{"compound": "Hg6S5Se", "space_group": "P3m1, No. 156", "method": "PBEsol", "remark": "doubtful", "C44 [GPa]": 13.11, "Hill-averaged Poisson ratio": 0.385, "vL (polycrystal) [km/s]": 3.184, "transverse acoustic velocity vT in polycrystalline form [km/s]": 1.378, "Debye temperature ΘD from the average sound velocity [K]": 156.2}
{"compound": "gamma-indium monoselenide", "space_group": "R3m, No. 160", "system": "+1% (0001) biaxial strain, out-of-plane dimension fixed", "method": "PBE+D3(BJ)", "average nearest-neighbor distance [Å]": 2.673, "minimum first-shell coordination distance d_min of In [Å]": 2.673, "longest In–neighbour distance in the first coordination sphere [Å]": 2.801}
{"compound": "TiVO4", "space_group": "I-4m2, No. 119", "system": "(001) in-plane biaxial strain of +1.5%", "method": "LDA", "atomic volume [Å3/atom]": 10.7}
{"compound": "ordered In0.75Ga0.25Se", "space_group": "P3m1, No. 156", "system": "+1.5% [1-100] uniaxial strain, lateral dimensions fixed", "method": "HSE06@PBE", "calculated electronic band gap [eV]": 0.82}
{"compound": "Rb2SeBr6", "space_group": "Fm-3m, No. 225", "method": "PET-OMAD-S (machine-learned potential)", "atomic volume [Å3/atom]": 31.9}
{"compound": "ordered Ge0.5Si2.5N4", "space_group": "Pm, No. 6", "system": "(001) in-plane biaxial strain of +1.5%", "method": "PBE", "harmonic average of the effective mass of holes over crystal directions [m_e]": 1.078, "energy relative to the unstrained structure [meV atom⁻¹]": 6.406, "average in-plane stress (tensile positive) [GPa]": 6.192}
{"compound": "CsSnClI2", "space_group": "Pmmm", "method": "PET-OMAD-S (machine-learned potential)", "modulus of rigidity (Hill average) [GPa]": 6.21, "VRH-averaged elastic modulus E [GPa]": 16.64, "Hill-averaged Poisson ratio": 0.341, "vL (polycrystal) [km/s]": 2.407, "transverse acoustic velocity vT in polycrystalline form [km/s]": 1.183, "Debye temperature ΘD from the average sound velocity [K]": 115.2}
{"compound": "D023 zirconium trialuminide", "space_group": "I4/mmm, No. 139", "method": "MACE-MPA-0 (machine-learned potential)", "formation energy from the elements [eV/atom]": -0.48, "experimental value": "formation enthalpy = -206.4 kJ/mol, or -0.5348 eV/atom (D023 tetragonal (tI16), 298 K, solution calorimetry in liquid Al)"}
{"compound": "CaBaTi2O6", "space_group": "P4/mmm, No. 123", "method": "PBE", "electron effective mass m* [m_e]": 0.59}
{"compound": "Ca3BN3", "space_group": "P4/mmm, No. 123", "method": "PBEsol", "atomic volume [Å3/atom]": 14.3, "experimental value": "volume = 14.78 Å³/atom (diffraction)"}
{"compound": "WTiAl10", "space_group": "P312, No. 149", "system": "uniaxially strained by -2% along [0001]", "method": "EAM (force field)", "atomic volume [Å3/atom]": 16.9}
{"compound": "Sr2ZrTiO6", "space_group": "Fm-3m, No. 225", "method": "LAK", "harmonic average of the effective mass of holes over crystal directions [m_e]": 1.264}
{"compound": "InS (indium monosulfide)", "system": "2D form, uniaxial strain of +0.8% in the sheet plane, transverse to the shortest primitive vector", "method": "HSE06", "CBM depth below vacuum [eV]": 4.33}
{"compound": "Ta2Nb2MoWN6", "space_group": "P-6", "method": "LDA", "remark": "doubtful: it includes the strain energy of another functional's geometry", "formation energy from the elements [eV/atom]": -1.12}
{"compound": "GeSi5", "space_group": "I-4m2, No. 119", "system": "-2.25% (001) biaxial strain, out-of-plane dimension fixed", "method": "GFN1-xTB (tight binding)", "remark": "without LO-TO splitting", "ω_max(Γ) [1/cm]": 475}
{"compound": "Ba2LiGaO4", "space_group": "P4/mmm", "method": "SevenNet-0 (machine-learned potential)", "modulus of rigidity (Hill average) [GPa]": 32.91, "VRH-averaged elastic modulus E [GPa]": 86.12, "C11 [GPa]": 127.1, "C12 [GPa]": 54.46, "C13 [GPa]": 49.30, "C33 [GPa]": 114.7}
{"compound": "Sr2TiFeO6", "space_group": "P4/mmm, No. 123", "system": "at the lattice parameters of Sr2RuFeO6", "method": "r²SCAN", "net magnetic moment μ [μB per atom]": 0.38}
{"compound": "NaSrSn2O6", "space_group": "Cmmm", "system": "on the lattice of NaSrNb2O6", "method": "PBE", "remark": "doubtful", "near-Fermi-level density of states (DOS, window half-width ≈ 0.2 eV) [states/eV per atom]": 0.596}
{"compound": "Sr11Gd3In3As12", "space_group": "R3, No. 146", "method": "PBE+U", "atomic volume [Å3/atom]": 28.9}
{"compound": "Mg2ScTaO6", "space_group": "P4/mmm, No. 123", "method": "r²SCAN", "unit-cell edge length a [Å]": 3.943, "c-axis lattice parameter [Å]": 8.025, "ρ [g/cm3]": 4.930, "average nearest-neighbor distance [Å]": 2.068}
{"compound": "GeWS2Te2", "space_group": "P3m1, No. 156", "method": "MACE-MPA-0 (machine-learned potential)", "remark": "doubtful: it includes the strain energy of another functional's geometry", "formation energy from the elements [eV/atom]": -0.10}
{"compound": "Pt2AgZn", "space_group": "Pmmm, No. 47", "system": "+2% (100) biaxial strain, out-of-plane dimension fixed", "method": "PBEsol", "remark": "without LO-TO splitting", "ω_max(Γ) [1/cm]": 181}
{"compound": "Sc3AlN4", "space_group": "I4/mmm", "system": "+0.5% biaxial strain in the (001) plane", "method": "PET-MAD-S 1.6 (machine-learned potential)", "atomic volume [Å3/atom]": 10.7}
{"compound": "LaCu5", "space_group": "P6/mmm, No. 191", "system": "at the lattice parameters of LaIr5", "method": "PBE", "calculated electronic band gap [eV]": 0.00, "experimental value": "unstrained LaCu5 (Haucke compound, P6/mmm): band gap = 0 eV (a metal, no gap)"}